Simulation summary

| compound | space group | case | theory | remark | result | expt. |
|---|---|---|---|---|---|---|
| Zr4GeO10 | No. 71 | - | PBE0+D3(BJ)-ATM | - | calculated smallest direct gap 3.460 eV | - |
| GeSiO4 | No. 173 | -1.5% isotropic strain within the (0001) plane | DFT (PBE) | - | volume 16.6 Å³ per atom | - |
| ZrGeO4 | No. 119 | +4.5% isotropic strain within the (110) plane | PBEsol+D3(BJ)-ATM | - | volume 12.7 Å³ per atom | unstrained ZrGeO4 (I41/a): volume 10.41 Å³/atom (diffraction) |
| Al8As7Sb | No. 6 | uniaxial strain ε = -2.4% along [010] | DFT (LDA) | - | electron effective mass 0.29 electron masses | - |
| Bi2Sb2S3Se3 | No. 160 | - | optB88-vdW | - | calculated band gap 0.34 eV | - |
| B35 FeGe | - | ferromagnetically ordered | DFT (PBEsol) | - | lattice constant a 4.913 Å; lattice constant c 3.989 Å; density 7.673 g/cm³; mean distance to the nearest neighbour 2.449 Å | FeGe (P6/mmm): a = 5.002, c = 4.055 Å |
| barium calcium hafnium oxide BaCaHf2O6 | No. 123 | - | HSE06@PBE | - | calculated smallest direct gap 5.472 eV | - |
| lutetium gallium aluminum oxide LuGaAl2O6 | No. 146 | - | MACE-MPA-0 (machine-learned potential) | - | elastic constant C44 88.53 GPa; Poisson's ratio (Hill average) 0.298; longitudinal speed of sound in a polycrystal 6.938 km/s; transverse speed of sound in a polycrystal 3.724 km/s; elastic Debye temperature 571.9 K | - |
| galena (PbS) | No. 225 | -0.75% isotropic strain within the (001) plane | DFT (PBE) | - | density 7.445 g/cm³; mean distance to the nearest neighbour 2.979 Å; shortest distance from Pb to its first shell of neighbours 2.979 Å; longest distance from Pb to its first shell of neighbours 3.008 Å; strain normal to the (001) plane 0.200 % | unstrained PbS (Fm-3m): density 7.61 g/cm³ (298 K) |
| Sr-Pd-Cd-Ga compound SrPdCdGa2 | No. 129 | - | DFT (PBEsol) | doubtful: the k-mesh, or the interpolation on it, may be too coarse | density of states within about 0.2 eV of the Fermi level 0.492 states/eV per atom | - |
| strontium lutetium manganese oxide SrLuMn4O7 | No. 9 | - | PBE+U | - | formation energy -2.52 eV per atom | - |
| CeCrAsS | No. 129 | - | DFT (PBE) | - | calculated band gap 0.00 eV | - |
| marcasite-type FeSe2 | - | - | HSE03 | - | calculated smallest direct gap 1.896 eV | - |
| lead titanium ruthenium oxide Pb2TiRuO6 | No. 123 | - | TPSS | doubtful: it includes the strain energy of another functional's geometry | formation energy -1.67 eV per atom | - |
| tungsten molybdenum selenide WMoSe4 | - | nanosheet | DFT (PBEsol) | - | mean distance to the nearest neighbour 2.520 Å; height between the outermost atoms 3.339 Å; lattice constant a 3.272 Å; lattice constant b 5.667 Å; mean distance from the Se site to its 3 nearest neighbours 2.521 Å | - |
| Fe2C | Pnnm | -1.5% biaxial strain in the (100) plane | DFT (LDA) | - | density of states within about 0.2 eV of the Fermi level 0.812 states/eV per atom; spin polarisation near the Fermi level -53.49 %; largest spin moment on one atom 1.642 μB | - |
| titanium gallium tin germanide Ti2Ga2SnGe | No. 99 | uniaxial strain ε = -0.5% along [110] | DFT (PBEsol) | - | density of states within about 0.2 eV of the Fermi level 0.639 states/eV per atom; energy relative to the unstrained cell 0.196 meV/atom; uniaxial stress, positive in tension -0.830 GPa | - |
| In2CO | No. 156 | - | SevenNet-0 (machine-learned potential) | - | bulk modulus 109 GPa | - |
| Pb2CGe | No. 156 | - | DFT (PBEsol) | - | volume 25.3 Å³ per atom | - |
| Ni4GeSi | No. 31 | - | DFT (PBEsol) | - | formation energy -0.48 eV per atom | - |
| W3MoSe12 | P4 | - | PET-MAD-S 1.6+D3(BJ) (machine-learned potential) | - | volume 27.3 Å³ per atom | - |
| SrPbAsBr | Pmm2 | - | PBE0@PBE | - | calculated band gap 1.48 eV | - |
| rhodium iron cobalt silicide RhFeCoSi | No. 216 | - | DFT (LDA) | - | volume 11.4 Å³ per atom | - |
| cadmium zinc oxide CdZn4O5 | No. 119 | - | AM05 | - | electron effective mass 0.10 electron masses | - |
| niobium sulfide Nb2S5 | No. 59 | - | SevenNet-0 (machine-learned potential) | - | bulk modulus 55 GPa | - |
| Al6NAs5 | No. 156 | - | DFT (LDA) | doubtful: the cell is unstable against strain in DFT | elastic constant C11 -15.94 GPa; elastic constant C12 206.6 GPa; elastic constant C13 48.82 GPa; elastic constant C33 153.6 GPa; elastic constant C44 18.46 GPa | - |
| hafnium nitride Hf2N | No. 136 | uniaxial strain ε = +1% along [001] | CHGNet 0.3.0 (machine-learned potential) | - | energy relative to the unstrained cell 0.666 meV/atom; uniaxial stress, positive in tension 1.310 GPa | - |
| Hg2Zn2S3Se | No. 6 | - | DFT (PBE) | - | shear modulus (Hill average) 19.14 GPa; Young's modulus (Hill average) 51.33 GPa | - |
| iron cobalt boride Fe3CoB4 | No. 44 | uniaxial strain ε = +0.5% along [100] | MACE-MPA-0 (machine-learned potential) | - | volume 7.8 Å³ per atom | - |
| copper aluminum oxide CuAlO2 | No. 123 | - | optB88-vdW | - | density of states within about 0.2 eV of the Fermi level 0.231 states/eV per atom; mean Fermi velocity 1.798 10⁵ m/s | - |
| L10 VIr | - | - | DFT (PBEsol) | - | lattice constant a 2.721 Å; lattice constant c 3.647 Å; density 14.96 g/cm³; mean distance to the nearest neighbour 2.651 Å; shortest distance from V to its first shell of neighbours 2.651 Å; longest distance from V to its first shell of neighbours 2.721 Å | a = 2.74, c = 3.68 Å (tetragonally distorted CsCl type) |
| tantalum niobium molybdenum phosphide TaNbMo2P4 | No. 156 | sheared by +5.4% between the [1-100] and [0001] axes | DFT (PBE) | - | mean distance to the nearest neighbour 2.437 Å; shortest distance from Mo to its first shell of neighbours 2.400 Å; longest distance from Mo to its first shell of neighbours 2.551 Å | - |